Simulation summary

| compound | space group | system | theory | remark | result | experiment |
|---|---|---|---|---|---|---|
| beta-CCuNS | P6_3mc, No. 186 | -2.4% [1-100] uniaxial strain, lateral dimensions fixed | DFT-PBEsol | - | hole mass (harmonic mean over directions) 0.751 m_e; energy relative to the unstrained cell 2.079 meV/atom; uniaxial stress, positive in tension -1.507 GPa | - |
| CoPtRh3Al3 | P4mm | - | DFT-PBEsol | - | bulk modulus 221 GPa | - |
| Ag2Ca2MnNi7 | Pm, No. 6 | - | MS-PBEl | - | density of states within about 0.4 eV of the Fermi level 0.928 states/eV per atom; spin polarisation near the Fermi level -31.28 %; largest spin moment on one atom 3.785 μB | - |
| cubic AlN | F-43m, No. 216 | - | DD-PBE0 | - | calculated smallest direct gap 6.018 eV | AlN (F-43m): smallest direct gap 5.93 eV (film, spectroscopic ellipsometry) |
| Mg2Pb3S4Se | R3m, No. 160 | - | MACE-MPA-0+D3(BJ) (machine-learned potential) | - | volume 22.9 Å³ per atom | - |
| Al2Ru | I4/mmm, No. 139 | - | DFT-PBEsol | - | volume 13.7 Å³ per atom | - |
| Ba2MgP2 | Cmc2_1, No. 36 | - | DFT-HSE06 | - | calculated smallest direct gap 1.832 eV | - |
| Nb8Pt | Fmmm | - | DFT (LDA) | - | density of states within about 0.2 eV of the Fermi level 0.819 states/eV per atom | - |
| Co3PRh | Pm-3m, No. 221 | - | PBEsol+DMFT | - | largest lasting moment of a d shell in the paramagnet 0.732 μB; largest instantaneous moment of a d shell 1.513 μB; mass enhancement of the quasiparticles 2.507 | - |
| AsS | P-3m1 | - | MS2 | doubtful: it includes the strain energy of another functional's geometry | formation energy -0.06 eV per atom | AsS (realgar (β)): formation enthalpy -30.9 kJ/mol (298 K) |
| In3N6Sc2Y | Cm, No. 8 | - | DFT-PBEsol | - | formation energy -0.89 eV per atom | - |
| C6H6N4O2 | P-1, No. 2 | (100) biaxial strain, ε = -1% | rVV10 | - | volume 9.0 Å³ per atom | unstrained C6H6N4O2 (P-1): volume 9.31 Å³/atom (153 K, diffraction) |
| Au2BiIn | Pmmn, No. 59 | - | DFT-PBEsol | - | density of states within about 0.4 eV of the Fermi level 0.381 states/eV per atom | - |
| CdHg3Mg4S2Se6 | Cm, No. 8 | ε_[010] = -2%, uniaxial | N12-SX | - | calculated band gap 1.14 eV | - |
| HfOI2 | R3m | - | HSE06+D3 | - | lattice constant a 3.682 Å; lattice constant c 24.51 Å; density 7.760 g/cm³; mean distance to the nearest neighbour 2.602 Å; shortest distance from O to its first shell of neighbours 2.126 Å; longest distance from O to its first shell of neighbours 2.126 Å | - |
| Br2HfI4In2 | C2/m, No. 12 | (100) biaxial strain, ε = +1.5% | DFT-PBEsol | doubtful | hole mass (harmonic mean over directions) 0.651 m_e | - |
| La4P2SbTe | P2/m, No. 10 | lattice parameters set to La4SbP2Se values | DFT-PBEsol | - | bulk modulus 82 GPa | - |
| L10 CoPt | - | - | EAM (force field) | - | volume 12.9 Å³ per atom | volume 13.34 Å³/atom (diffraction) |
| Mn6S4SeTe | Cm | - | r2SCAN+rVV10 | not the ground state | largest spin moment on one atom 4.522 μB | - |
| MoNb10 | C2/m, No. 12 | under 2 GPa pressure | PET-OMat-S (machine-learned potential) | - | volume 17.8 Å³ per atom | - |
| Ba3O4Sn | Pmm2, No. 25 | - | DFT-PBEsol | - | shear modulus (Hill average) 30.82 GPa; Young's modulus (Hill average) 80.54 GPa; Poisson's ratio (Hill average) 0.306; longitudinal speed of sound in a polycrystal 4.141 km/s; transverse speed of sound in a polycrystal 2.187 km/s | - |
| FeMnSi2 | P2_1, No. 4 | - | PET-OMat-S (machine-learned potential) | - | volume 11.2 Å³ per atom | - |
| FeNi2Te4 | C2/m, No. 12 | - | PBEsol+DMFT | - | largest lasting moment of a d shell in the paramagnet 0.563 μB; largest instantaneous moment of a d shell 1.752 μB; mass enhancement of the quasiparticles 1.429 | - |
| C6F8O4 | P-1, No. 2 | under 3 GPa pressure | r2SCAN+D4 | doubtful | mean electron effective mass 4.85 electron masses | - |
| MgLaLuO4 | Aem2 | - | SCAN | doubtful | hole mass (harmonic mean over directions) 1.859 m_e | - |
| MgLi2SiS4 | I-42m | - | PBEsol+D3 | - | volume 19.3 Å³ per atom | - |
| AlCo2Hf2InIr2 | P-4m2, No. 115 | - | DFT (LDA) | doubtful: it includes the strain energy of another functional's geometry | formation energy -0.66 eV per atom | - |
| hexagonal GaS | - | ε_[11-20] = -1.5%, uniaxial | r2SCAN0 | - | calculated band gap 3.40 eV | unstrained GaS (P63/mmc): band gap 2.5 eV |
| Ba5Ga | P4/mmm, No. 123 | - | DFT-PBEsol | - | bulk modulus 11 GPa | - |
| Al3B2GaN6 | P3m1, No. 156 | under 10 GPa pressure | DFT-r2SCAN | doubtful | mean electron effective mass 0.68 electron masses | - |
| Cl2OPu2S | P-4m2, No. 115 | - | SevenNet-l3i5 (machine-learned potential) | - | formation energy -2.06 eV per atom | - |
| GaNb15 | Pm-3m, No. 221 | - | OFR2 | doubtful: it includes the strain energy of another functional's geometry | formation energy -0.04 eV per atom | - |